| crystal | symmetry | case | method | remark | V/N [A^3/atom] | experimental value |
|---|---|---|---|---|---|---|
| TaMoB | No. 63 | - | PET-OMat-S (machine-learned potential) | - | 12.9 | - |
| Mo2CoPtAl8 | R3 | - | EAM (force field) | doubtful: it relaxed to a cell whose proportions differ from the given one's by over 8% | 15.9 | - |
| CaF2-type NiSi₂ | - | - | LDA | - | 12.8 | volume 13.17 Å³/atom (diffraction) |
| Ga₆AlAsSb₆ | No. 160 | at 1 gigapascals | PET-OMAD-S (machine-learned potential) | - | 27.2 | - |
| MgIrRuMnC | No. 47 | - | GGA-PBEsol | not the ground state | 12.6 | - |
| CB₄Cl₆O | No. 160 | - | HSE06+D3 | - | 23.0 | volume 22.69 Å³/atom (292 K, diffraction) |
| ZrMnGe | I4/mmm | +1.5% uniaxial strain along [001] | GGA-PBEsol | - | 16.0 | - |
| TeO₂ | No. 46 | - | CHGNet 0.3.0 (machine-learned potential) | - | 16.8 | TeO2 (P41212): volume 14.70 Å³/atom (diffraction) |
| MgZrRuRh | No. 111 | - | r²SCAN | - | 16.1 | - |
| AlSb | No. 63 | - | HSE | - | 23.4 | AlSb (F-43m): volume 28.86 Å³/atom (diffraction) |
| TiCu4 | I4/m | - | PET-OMat-S (machine-learned potential) | - | 12.7 | - |
| Ruddlesden-Popper Sr2SnO4 | I4/mmm | - | r²SCAN | - | 14.9 | - |
| Ti₂Te | No. 12 | - | GGA-PBEsol | - | 19.6 | - |
| CsRbAg₆Se₄ | No. 8 | - | r²SCAN | - | 25.9 | - |
| CeCoNiSb₂ | No. 129 | - | GGA-PBEsol | - | 18.6 | - |
| Fe₃Zn | No. 225 | - | r²SCAN | - | 12.1 | - |
| tetragonal VIr | - | - | GAM | - | 13.8 | volume 14.00 Å³/atom (diffraction) |
| Cr₂GaC MAX phase | - | - | GGA-PBEsol | - | 10.7 | - |
| rutile GeO₂ | - | - | GGA-PBEsol | - | 9.4 | volume 9.26 Å³/atom (diffraction) |
| Mo₂SSeTe₂ | No. 156 | - | r2SCAN+rVV10 | - | 22.3 | - |
| α-TiAu | - | under biaxial strain of +3% in the (110) plane | AM05 | - | 17.1 | unstrained TiAu (Pm-3m): volume 17.23 Å³/atom (diffraction) |
| NiSe₂ | No. 12 | under biaxial strain of +2.4% in the (001) plane | r²SCAN | - | 18.3 | unstrained NiSe2 (Pa-3): volume 17.67 Å³/atom (diffraction) |
| W₅Se₈Te₂ | No. 156 | - | r2SCAN+rVV10 | - | 21.9 | - |
| Cu₂ZnGeS₃Te | No. 8 | - | PET-OMat-S (machine-learned potential) | - | 21.0 | - |